Benchmark for P4O7 (P21/c)

Volume: calculated: r²SCAN+rVV10 13.84 Å³/atom | experiment: 15.11 Å³/atom (diffraction); 15.12 Å³/atom (diffraction)